tetragonal Na2RaAs2 in I4/mmm, substitutional P on the As site, 1 out of 18
functional: TM
remark: doubtful: it includes the strain energy of another functional's geometry
ΔE_sub: 0.20 eV

hexagonal AuAg2 in P-62m
functional: r2SCAN-L
near-Fermi-level density of states (DOS, window half-width ≈ 0.4 eV): 0.267 states/eV per atom

trigonal Cr2SbTe6 in P-31m
functional: MACE-MPA-0 (machine-learned potential)
remark: not the ground state
shear modulus (VRH average): 11.54 GPa
modulus of elasticity (Hill average): 31.26 GPa
stiffness matrix element C11: 60.49 GPa
stiffness matrix element C12: 23.52 GPa
stiffness matrix element C13: 28.75 GPa
stiffness matrix element C33: 41.34 GPa

(010) monoclinic SrLaCuSe3 surface in P2_1/m, 4.1 Å thick layer
functional: PBEsol
CBM depth below vacuum: 3.01 eV

(110) tetragonal Ta3W2Ru surface in P4/mmm, 6.8 Å thick layer
functional: r2SCAN
average nearest-neighbour interatomic distance: 2.706 angstrom
vertical distance between the film's topmost and bottommost nuclei: 4.494 angstrom
shortest interatomic contact: 2.596 angstrom

rhombohedral As8Se3 in R-3m, substitutional Cl on the Se site (6-fold site), 1 out of 12
functional: r2SCAN+D3(BJ)
ΔE_sub: 0.11 eV

rhombohedral TaIr3 in R-3m
functional: r2SCAN
unit-cell edge length a: 5.533 angstrom
c: 20.12 angstrom

(11-20) trigonal MgZn2O3 surface in P-3m1, 9.0 Å thick layer
functional: OFR2
calculated smallest direct gap: 0.774 eV
observed: MgZn2O3 (alloy, P63mc): band gap = 3.99 eV (film, optical transmission)